Calculated properties

Formula  Space group  Case  measured  Method  Bulk modulus [GPa]
CsCl-type RuSi  No. 221  -  -  DFT (PBEsol)  276
InN  -  pressurized to 10 GPa  InN (wurtzite, P63mc) at ambient pressure: bulk modulus 125 GPa (X-ray diffraction)  DFT (PBEsol)  180
trigonal Al3N2P  No. 156  -  -  DFT (PBEsol)  130
HfZrSi2O8  I-4m2  -  -  PET-OMAD-S (machine-learned potential)  218
hexagonal CaSe  No. 194  -  CaSe (Fm-3m): bulk modulus 51 GPa (equation of state)  DFT (PBEsol)  40
L10 PtZn  -  pressurized to 5 GPa  -  PET-OMAD-S (machine-learned potential)  213
monoclinic B6Sb5As  No. 8  -  -  PET-OMAD-S (machine-learned potential)  105
antiperovskite Sc3AlC  -  -  -  DFT (PBEsol)  106
CsCl-type PdMg  -  -  -  r2SCAN meta-GGA  103
Sr2Sn  Pnma  -  -  PET-OMAD-S (machine-learned potential)  25
pyrite-type RuS2  No. 205  -  -  PET-OMAD-S (machine-learned potential)  173
cubic Ru3Pd  No. 221  -  -  DFT (PBE)  272
cubic Rb2PbCl6  No. 225  -  -  DFT (PBEsol)  13
Pd3Lu  Pm-3m  -  -  DFT-LDA  175
YAg2Al  Fm-3m  -  -  PET-OMAD-S (machine-learned potential)  87
trigonal Hf2TiC3  No. 164  -  -  DFT (PBEsol)  251
K8SeS3  Pm-3m  -  -  DFT (PBEsol)  20
GaN  -  -  bulk modulus 204 GPa (wurtzite)  DFT (PBEsol)  190
rock-salt LiBr  Fm-3m  -  bulk modulus 23.8 GPa (rocksalt, 293 K)  DFT (PBE)  26
cubic LuS  No. 225  constrained to the LaS lattice  -  r2SCAN meta-GGA  18
wurtzite BP  -  -2.4% (11-20) biaxial strain  unstrained BP (F-43m): bulk modulus 173 GPa  DFT (PBEsol)  199
zinc-blende BeTe  -  pressurized to 6 GPa  BeTe (zinc blende (B3), F-43m) at ambient pressure: bulk modulus 66.8 GPa (powder, 300 K)  DFT (PBEsol)  84
Ag  -  -  bulk modulus 105 GPa (adiabatic)  r2SCAN meta-GGA  104
VZrTi2N4  P4/mmm  -  -  PET-OMat-S (machine-learned potential)  249